Computed values

With r²SCAN, we obtain for cubic Cu₁₅Be (Im3̄m, no. 229) an atomic volume of 11 A^3/atom. With r2SCAN+U, we obtain for K2Fe4O7 (P-31m) an atomic volume of 12 A^3/atom. With r²SCAN, we obtain for CrB-type ScSi (Cmcm, no. 63) an atomic volume of 18 A^3/atom. Calculations on trigonal LiLaRh₂As₂ (P3̄m1, no. 164) with r²SCAN yield an atomic volume of 18 A^3/atom. Calculations on tetragonal Mo₃B₂ (P4/mbm, no. 127) with r²SCAN yield an atomic volume of 11 A^3/atom. Calculations on rhombohedral Fe₄AlSi₃ (R3, no. 146) with r²SCAN yield an atomic volume of 11 A^3/atom. Calculations on rhombohedral Hf₆O (R3̄, no. 148) with r²SCAN yield an atomic volume of 19 A^3/atom. With r2SCAN+U, we obtain for SrV3O9 (C2221) an atomic volume of 17 A^3/atom. Calculations on beta-K₂AgF₄ with r²SCAN yield an atomic volume of 17 A^3/atom. Measurements on K2AgF4 (Cmce) find a volume of 17.95 Å³/atom (200 K, diffraction). Calculations on tetragonal Rb₂CdGeTe₄ (I4̄2m, no. 121) with r2SCAN+rVV10 yield an atomic volume of 35 A^3/atom. With r²SCAN, we obtain for monoclinic Ca₄ZnO₅ (C2/m, no. 12) an atomic volume of 13 A^3/atom. With r²SCAN, we obtain for calcium ferrite-type CaAl₂O₄ (Pnma, no. 62) an atomic volume of 9 A^3/atom. As measured, CaAl2O4 (P21/c) has a volume of 12.73 Å³/atom (diffraction). With r²SCAN, we obtain for SrSeO3 (P21/m) an atomic volume of 15 A^3/atom. Experimentally, it has a volume of 15.29 Å³/atom (295 K, diffraction). Calculations on monoclinic CoNi₃Si₄ (P2₁/m, no. 11) with r²SCAN yield an atomic volume of 12 A^3/atom. With r²SCAN, we obtain for tetragonal Rb₃Ca₂Cl₇ (I4/mmm, no. 139) an atomic volume of 32 A^3/atom. Calculations on HfTiC2 (I41/amd) with r²SCAN yield an atomic volume of 11 A^3/atom.